rVV10 gives C8H10 (Pbca) (remark: doubtful: two programs disagree under rVV10) a volume of 9.0 Å³/atom. In experiments on it, the volume is 9.77 Å³/atom (150 K, diffraction).